Computed values

With rev-vdW-DF2, we obtain for a sheet of Sn2MoS6 (C2/m) (1 layer) a formation energy of -0.43 eV/atom.

Calculations on KNiP3O9 (R3) with PBE+U yield a largest spin moment on one atom of 1.772 μB.

With DFT-PBE, we obtain for an oxygen dopant on a nitrogen site (site 1 of 6) in Al6ZnSiN8 (Pm) (1 in 16) a lattice constant a of 5.065 Å, a lattice constant b of 6.313 Å, a lattice constant c of 5.388 Å, a mean distance from the doped site to its 4 nearest neighbours of 2.004 Å and a change in volume per atom of 1.156 %.

Calculations on a neutral sulfur vacancy (site 4 of 5) in Zn6S5Se (P1) (24-atom cell) with PBE0@PBE yield a calculated widest gap near the Fermi level of 2.926 eV and a calculated gap between filled and empty levels of 2.926 eV.

Calculations on α-MoB2 (P6/mmm) with DFT-r2SCAN yield a volume of 8.8 Å³/atom. In the lab, it shows a volume of 8.14 Å³/atom (diffraction).

Calculations on a selenium dopant on a bromine site (5-fold site) in mixed-valence perovskite AuCsBr3 (1 in 18) with r2SCAN+rVV10 yield a net spin moment of the cell of 1 μB and a largest spin moment on one atom of 0.393 μB.

Calculations on ZrNi2 (Fd-3m) with DFT-PBEsol yield a lattice constant a of 6.874 Å. As measured, ZrNi2 (Fd-3m) has a = 6.902 Å (polycrystal, powder XRD).

With SCAN, we obtain for A15 trivanadium silicide (Pm-3n) (remark: doubtful: it includes the strain energy of another functional's geometry) a formation energy of -0.47 eV/atom. In the lab, it shows a formation enthalpy of -36 kcal/mol (298 K).